Computed values

compound, symmetry, case, theory, remark, result, expt.
K₂Mg₂AsP, "Pmma, orthorhombic", -, hybrid DFT (HSE06), -, net moment 0.00 μB per atom, -
V₅O₄, "C2/m, monoclinic", -, DFT (r2SCAN), -, bulk modulus 172 GPa, -
Pd₅Hg(001), "C2/m, monoclinic", slab: large, RPBE, relaxed again to a volume 12% larger than its try's, adsorption energy of H by RPBE -0.09 eV; adsorption energy of S by RPBE -0.25 eV; adsorption energy of H less that of S by RPBE 0.16 eV, -
KTcO4, Pbcn, (010) surface, r²SCAN+rVV10, -, surface energy 0.22 J/m², -
tetragonal SrTiO₃(111), -, -, DFT (r2SCAN), -, surface energy 1.23 J/m², -
Li₂BaGeS₄, "I4̄2m, tetragonal", -, PBE0, -, net moment 0.00 μB per atom, -
LuVO₄, "P2₁/c, monoclinic", spin-unpolarized, DFT (r2SCAN), -, theoretical least direct gap 3.59 eV, "LuVO4 (I41/amd): optical gap = 3.76 eV (at an unstated temperature, by optical absorption, on a single crystal)"
Tm₂Te₃, "Fddd, orthorhombic", -, DFT (r2SCAN), -, energy of formation -1.65 eV per atom, -
Mo₃Ru(221), "Pm3̄n, cubic", -, DFT (r2SCAN), -, surface energy 3.10 J/m², -
Ga7P7H3Cl3, C2/m, -, hybrid DFT (HSE06), -, theoretical band gap 2.50 eV, -
Ti(PO₃NH₃)(PO₄), "P3, trigonal", -, r²SCAN+D4, -, energy of formation -2.07 eV per atom, -
Tl₂SiO₅, "C2/c, monoclinic", -, DFT (r2SCAN), -, net moment 0.00 μB per atom, -
CsLa₂AgTe₄, "Cmcm, orthorhombic", -, r²SCAN+rVV10, -, shear modulus 15 GPa; Young's modulus 40 GPa, -
PrRuGe, "P4/nmm, tetragonal", -, DFT (r2SCAN), -, energy of formation -0.71 eV per atom, -
NdHoSiO₄Te, "Pbcm, orthorhombic", -, DFT (r2SCAN), -, density 7.23 g/cm³; energy above competing phases 31 meV/atom, -
Ti₂CBi₂, "R3̄m, rhombohedral", -, vdW-DF-cx, -, energy of formation -0.55 eV per atom, -
1T-ZrS₂, "P3̄m1, trigonal", -, diffusion Monte Carlo on cohesion (with LDA's fixed nodes), -, cohesive energy by diffusion Monte Carlo 5.74 eV per atom, cohesive energy = 5.98 eV per atom (heats of formation)
La₆WO₁₂, "R3̄, rhombohedral", -, r²SCAN+rVV10, -, mean electron mass 11.20 electron masses, -
Na₂Pb₅Cl₁₂, "C2/m, monoclinic", -, r²SCAN+rVV10, -, volume 28.1 Å³ per atom, -
CuAl₂O₄, "I4₁/amd, tetragonal", -, r²SCAN+U+rVV10, -, shear modulus 95 GPa; Young's modulus 248 GPa, -
kotulskite (PdTe), -, -, DFT (r2SCAN), -, energy of formation -0.35 eV per atom, "formation enthalpy = -37.7 kJ/mol (kotulskite, 298.15 K)"
CdZnGaAsS₂, "P3m1, trigonal", -, G₀W₀@r²SCAN (with r²SCAN's spin-orbit coupling added), -, theoretical least direct gap by G0W0 with spin-orbit coupling 1.66 eV; theoretical excess of the least direct gap over the band gap by G0W0 with spin-orbit coupling 0.00 eV, -
Ni₃GeN(130), "Cmcm, orthorhombic", spin-unpolarized, DFT-PBEsol, -, work function 4.65 eV, -
FePd, P4/nmm, (102) surface, DFT (r2SCAN), -, work function 4.63 eV, -
HgBe₂Se₃, "Cc, monoclinic", -, r²SCAN+rVV10, -, net moment 0.00 μB per atom, -
Hf₂SnO₅, "P2₁/c, monoclinic", -, DFT (r2SCAN), -, shear modulus 57 GPa; Young's modulus 139 GPa, -
Nb4BS4, I4/mcm, -, DFT (r2SCAN), -, density 3.56 g/cm³; energy above competing phases 184 meV/atom; cohesive energy 5.88 eV/atom; states at Fermi level 0.21 per eV per atom, -
zinc-blende HgTe(100), -, -, r²SCAN+rVV10, -, ionization potential 5.11 eV, HgTe (F-43m): ionisation energy = 5.5 eV (photoelectric threshold)
Mg₃Zn₁₁O₁₄, "R3, rhombohedral", -, r²SCAN+rVV10, -, energy of formation -1.90 eV per atom, -
LiBaSb(112̄0), "P6₃/mmc, hexagonal", -, r²SCAN+rVV10, -, surface energy 0.72 J/m², -
SrMgPI, "P3m1, trigonal", rubidium dopant on a strontium site (RbSr), "the study of a defect (r²SCAN, against HSE06's band edges, with one trapped carrier's self-interaction removed)", -, "defect's formation energy in mid-gap, under the growth that favours it 1.32 eV", -
CuTe, "P3m1, trigonal", -, r²SCAN+D4, -, density 6.78 g/cm³; energy above competing phases 57 meV/atom; states at Fermi level 0.68 per eV per atom, "CuTe (orthorhombic, Pmmn): density = 7.09 g/cm³ (298 K)"